Simulation summary

aluminium niobate (AlNbO4) [I4_1md, #109], Cd replacing Al, substitution level 1/6 by DFT (PBEsol) (remark: doubtful: the moment doesn't fit the electron count, so bands are partly filled on this k-mesh) => calculated largest eigenvalue gap in the neighborhood of the Fermi level 2.308 eV, calculated energy of the lowest unoccupied state relative to the highest occupied state 0.000 eV
scandium oxyfluoride (ScOF) [P4_12_12, #92] by DD-r2SCANH => calculated largest eigenvalue gap in the neighborhood of the Fermi level 7.793 eV, calculated energy of the lowest unoccupied state relative to the highest occupied state 7.793 eV
PdSnSe4 [C2/m, #12], neutral Se-site vacancy (next to 1 Pd and 2 Sn), 36-atom supercell by HSEsol => calculated largest eigenvalue gap in the neighborhood of the Fermi level 0.448 eV, calculated energy of the lowest unoccupied state relative to the highest occupied state 0.448 eV
Cd3Ga2GeO8 [Cm], neutral O vacancy (site 2 of 8), 28-atom cell by HSE06 hybrid DFT => calculated largest eigenvalue gap in the neighborhood of the Fermi level 1.330 eV, calculated energy of the lowest unoccupied state relative to the highest occupied state 1.330 eV
ilmenite-type zinc metastannate [R-3, #148], Se replacing Zn, substitution level 1/8 by DFT (PBEsol) => calculated largest eigenvalue gap in the neighborhood of the Fermi level 1.607 eV, calculated energy of the lowest unoccupied state relative to the highest occupied state 0.050 eV; vs observed: undoped ZnSnO3 (R-3): optical gap 3.7 eV (at an unstated temperature, by optical absorption)
wolframite-type indium vanadate, Fe replacing In, substitution level 1/4 by RS-DDH => calculated largest eigenvalue gap in the neighborhood of the Fermi level 3.177 eV, calculated energy of the lowest unoccupied state relative to the highest occupied state 3.177 eV, net μ_spin per cell 5 μ_B, highest spin magnetic moment among all atomic sites 4.038 μ_B
NaSrCuF6 [P312], neutral Ar interstitial, 27-atom cell by HISS => calculated largest eigenvalue gap in the neighborhood of the Fermi level 4.725 eV, calculated energy of the lowest unoccupied state relative to the highest occupied state 4.233 eV, net μ_spin per cell 6 μ_B, highest spin magnetic moment among all atomic sites 1.355 μ_B
In2GaP3 [P2_1, #4], Al replacing Ga, substitution level 1/4 by r2SCANh => calculated largest eigenvalue gap in the neighborhood of the Fermi level 1.863 eV, calculated energy of the lowest unoccupied state relative to the highest occupied state 1.863 eV
CdHg2S3 [Cm, #8], neutral antisite Hg on the Cd sublattice, 30-atom supercell by HSE06 hybrid DFT => calculated largest eigenvalue gap in the neighborhood of the Fermi level 0.858 eV, calculated energy of the lowest unoccupied state relative to the highest occupied state 0.858 eV
AgBiSBr2 [Cmcm, #63] by DFT-LDA => calculated largest eigenvalue gap in the neighborhood of the Fermi level 0.337 eV, calculated energy of the lowest unoccupied state relative to the highest occupied state 0.337 eV
CdZn6S7 [R3m, #160] by N12 => calculated largest eigenvalue gap in the neighborhood of the Fermi level 1.924 eV, calculated energy of the lowest unoccupied state relative to the highest occupied state 1.924 eV
KCr3O8 [P-1], neutral Cr vacancy (4-fold site), 36-atom cell by HISS => calculated largest eigenvalue gap in the neighborhood of the Fermi level 1.770 eV, calculated energy of the lowest unoccupied state relative to the highest occupied state 1.770 eV, net μ_spin per cell 5 μ_B, highest spin magnetic moment among all atomic sites 2.562 μ_B
Cs2GeP2 [Ibam, #72] by DD-r2SCANH => calculated largest eigenvalue gap in the neighborhood of the Fermi level 2.438 eV, calculated energy of the lowest unoccupied state relative to the highest occupied state 2.438 eV
potassium niobium oxide (KNbO3) [Pm, #6], Hf replacing K, substitution level 1/6 by HSE06 hybrid DFT => calculated largest eigenvalue gap in the neighborhood of the Fermi level 3.357 eV, calculated energy of the lowest unoccupied state relative to the highest occupied state 0.000 eV
Y2Sc2In3N7 [C2/m, #12] by WC => calculated largest eigenvalue gap in the neighborhood of the Fermi level 0.497 eV, calculated energy of the lowest unoccupied state relative to the highest occupied state 0.497 eV
In4AlP2As3 [P1, #1] by HISS => calculated largest eigenvalue gap in the neighborhood of the Fermi level 1.479 eV, calculated energy of the lowest unoccupied state relative to the highest occupied state 1.479 eV